Computed values

formula	symmetry	case	functional	remark	result	measured
CoGe	Pm-3m	(110) surface, 10.2 Å film	MACE-MPA-0 (machine-learned potential)	-	surface energy σ 0.52 J/m²	-
PbCdSeTe	R3m	Au substituting for Cd, under -0.5% of biaxial strain in the (0001) plane, 25% Au	DFT-PBE	-	lattice parameter a 4.331 Å; lattice parameter c 21.14 Å; avg. dopant–NN distance (6 neighbors) 2.933 Å; change in average atomic volume -1.515 %	-
Si3CSn2	P3m1	-	DFT-PBEsol	-	density of states N(E) averaged over approximately EF ± 0.4 eV 0.158 states/eV per atom	-
Li₃Zn	Fm3̄m, No. 225	Sn on the Zn site (SnZn), 1 out of 8	PW91	-	density of states N(E) averaged over approximately EF ± 0.4 eV 0.406 states/eV per atom	-
TaWN₂	Pmm2, No. 25	neutral interstitial H (Hᵢ), 24 atoms per supercell	AM05	-	density of states N(E) averaged over approximately EF ± 0.4 eV 0.384 states/eV per atom	-
CoNi₂Si₆	I4/mmm, No. 139	(100) slab, 7.6 Å thick film	DFT-PBEsol	-	average nearest-neighbour interatomic distance 2.303 Å; film thickness measured between the outermost atomic centers 5.780 Å; shortest nearest-neighbor distance 2.257 Å	-
TaW₂N₃	P6̄m2, No. 187	F on the N site (FN) (next to 6 W), 1 out of 12	DFT-PBE	-	lattice parameter a 2.928 Å; lattice parameter c 8.770 Å; avg. dopant–NN distance (6 neighbors) 2.385 Å; change in average atomic volume 2.757 %	-
Ta6CN2	P312	neutral N interstitial, 27-atom cell	DFT (LDA)	-	density of states N(E) averaged over approximately EF ± 0.4 eV 0.374 states/eV per atom	-
CoNi₃Si₂	P2₁/m, No. 11	(010) slab, 7.3 Å thick film	DFT (LDA)	doubtful: it includes the strain energy of another functional's geometry	surface energy σ 2.68 J/m²	-
AlCl₃	C2/m, No. 12	neutral interstitial Li (Liᵢ), +2.4% biaxial (001) strain, 32-atom supercell, Cl-rich conditions	SevenNet-l3i5+D3(BJ) (machine-learned potential)	-	formation energy E_f -2.08 eV	-
Mg4CdO5	I4/m	B substituting for Cd, 1 in 4	r²SCAN+D3(BJ)	-	energy of substitution 1.10 eV	-
AlBN₂	R3m, No. 160	(112̄0) slab, 7.1 Å thick film	DFT-PBEsol	-	average nearest-neighbour interatomic distance 1.593 Å; film thickness measured between the outermost atomic centers 5.973 Å; shortest nearest-neighbor distance 1.456 Å	-
Li₄SnGe₃N₄O₄	P1, No. 1	-	MACE-MPA-0 (machine-learned potential)	-	G_Hill 51.44 GPa; Hill-averaged Young's modulus 125.9 GPa; maximum zone-centre vibrational frequency of the computational cell 732.9 cm-1; excess enthalpy over a mechanical mixture of Pca21 LiSnNO and Pca21 LiGeNO 2.034 meV/atom; Hill-averaged Poisson ratio 0.224; longitudinal sound velocity vl (polycrystalline) 5.857 km s⁻¹	-
TlGaTe₂	I4/mcm, No. 140	-	PET-OMat-S (machine-learned potential)	-	V/N 32.5 Å³ per atom	volume 30.48 Å³/atom (diffraction)
In₂GaSbAs₂	P3m1, No. 156	neutral In interstitial (Inᵢ), 24-atom supercell, elemental reference states	r²SCAN+rVV10	doubtful: it includes the strain energy of another functional's geometry	formation energy E_f 1.76 eV	-
Fe3Ni	Fm-3m	-	DFT-PBEsol	-	lattice parameter a 5.620 Å; ρ 8.463 g/cm³; average nearest-neighbour interatomic distance 2.434 Å; shortest nearest-neighbor distance 2.434 Å	-
CaH2	Fm-3m	(110) surface, 22.8 Å film	DFT-PBEsol	-	electron affinity χ 2.47 eV	-
Ta₃CN₂	R32, No. 155	Ti on the Ta site (TiTa), 1 out of 12	DFT (LDA)	-	density of states N(E) averaged over approximately EF ± 0.4 eV 0.477 states/eV per atom	-
MgZnO2	Cm	-	optB88-vdW	-	ΔHf -2.45 eV/atom	-
InSb	Pa3̄, No. 205	(001) slab, 4.0 Å thick film	DFT-PBE	doubtful: it includes the strain energy of another functional's geometry	surface energy σ 0.19 J/m²	-
Mn₃Sn	P6₃/mmc, No. 194	(0001) slab, 6.5 Å thick film	DFT-PBE	doubtful	density of states N(E) averaged over approximately EF ± 0.2 eV 1.217 states/eV per atom; near-EF spin polarization -10.39 %	-
Ta₃Nb₂Si₂C₃	Imm2, No. 44	-	PET-MAD-S 1.6 (machine-learned potential)	doubtful: the cell and its end members may not have kept one structure	excess enthalpy over a mechanical mixture of Immm Ta₃Nb₂C₅ and Immm Ta₃Nb₂Si₅ 230.1 meV/atom	-
Bi₂Sb₂Se₃Te₃	Cm, No. 8	(010) slab, 4.2 Å thick film	HSE06@PBE	-	VBM depth below vacuum 5.63 eV	-
InAl₂N₃	P3m1, No. 156	-	DFT-PBE	-	V/N 12.3 Å³ per atom	-